Computed values

| Crystal | Space group | Case | Theory | Remark | Result | measured |
|---|---|---|---|---|---|---|
| InGa3N4 | R3m | - | PBEsol+D3 | - | calculated band-gap energy 0.62 eV | InGa3N4 (alloy, P63mc): band gap = 2.55 eV (film, 105 nm, 295 K, optical transmission) |
| IF5 | Cmc21 | - | evGW0@PBEsol | - | calculated smallest direct gap 9.417 eV | - |
| In2AlPAs2 | P-3m1 | - | BEEF-vdW | - | heat of formation -0.05 eV per atom | - |
| Ba2CoOsO6 | P4/mmm | P4/mmm-ordered, unlike-pair fraction 67% | PBEsol | - | total magnetic moment per atom 0.39 μ_B/atom | - |
| ZrSn2 | P6422 | - | vdW-DF2 | - | density of electronic states g(E) within roughly 0.2 eV on either side of the Fermi level 0.448 states/eV per atom | - |
| CuWS4 | P2/c | 2 GPa | PBEsol | - | density of electronic states g(E) within roughly 0.4 eV on either side of the Fermi level 0.515 states/eV per atom | - |
| wurtzite InSb | P63mc | - | LDA | - | cell volume per atom 33.1 Å^3/atom | InSb (F-43m): volume = 33.85 Å³/atom (diffraction) |
| TaCo2Al | Fm-3m | +1% biaxial strain in the (001) plane | r2SCAN | - | total magnetic moment per atom 0.50 μ_B/atom | unstrained TaCo2Al (L2_1, Fm-3m): saturation moment per atom = 0.375 μB |
| VNbFe4 | F-43m | on the lattice of VReFe4 | PBEsol+DMFT | - | calculated band-gap energy 0.00 eV | - |
| BaSrAg2PSb | Imm2 | - | SevenNet-0 (machine-learned potential) | - | Hill-averaged shear modulus GH 17.20 GPa; E_Hill 45.98 GPa; Poisson's ratio (Voigt–Reuss–Hill average) 0.337; polycrystalline longitudinal sound velocity 3.473 km/s; aggregate shear-wave velocity VS 1.724 km/s; Debye temperature ΘD from the average sound velocity 188.8 K | - |
| Cu2HgGeSe3Te | Amm2 | - | PBEsol | - | calculated band-gap energy 0.00 eV | - |
| Ag12Sn2BiSb | I4/mmm | - | BEEF-vdW | doubtful: it includes the strain energy of another functional's geometry | heat of formation 0.05 eV per atom | - |